Calculated properties

At the N12 level, tetragonal YC2 (I4/mmm) (+2% uniaxial strain along [110]) shows a volume of 13.6 Å^3/atom. Measurements on unstrained YC2 (I4/mmm) find a volume of 13.95 Å³/atom (diffraction). At the r2SCAN+D3(BJ) level, BiInSb2Se6 (R3m) shows a crystal density of 6.371 g cm⁻³, a nearest-neighbor distance averaged over all atoms of 2.807 Å, a lattice constant a of 4.042 Å, a c lattice constant of 57.52 Å and an average first-shell bond length around the Se site of 2.882 Å. According to r²SCAN, Gd2O7Si2 (C2/m) (10 GPa) has a net magnetic moment μ of 1.27 μB/atom. According to DD-r2SCANH, chalcopyrite As2GeZn (uniaxially strained by -3% along [100], zero transverse strain) has a calculated smallest direct gap of 1.061 eV. As measured, unstrained As2GeZn (I-42d) has a band gap of 1.16 eV (thermal gap, extrapolated to 0 K, conductivity). At the SevenNet-0 (machine-learned potential) level, O8Zn2Zr3 (C2/m) shows a lowest Γ-point phonon frequency excluding acoustic modes (imaginary reported as negative) of 79.36 cm^-1. At the PBEsol level, cubic CaF6Zr (Fm-3m) shows a lowest Γ-point phonon frequency excluding acoustic modes (imaginary reported as negative) of 30.45 cm^-1, a direction-averaged optical dielectric constant of 1.987, a n_∞ (orientational average) of 1.410 and a n_e − n_o of 0.000. At the r2SCAN+D3(BJ)-ATM level, Al2GaLuO6 (R3m) (remark: doubtful: it includes the strain energy of another functional's geometry) shows an E_form of -3.00 eV per atom. At the SG4 level, LiPdZr (Fmm2) shows a calculated bandgap of 0.00 eV.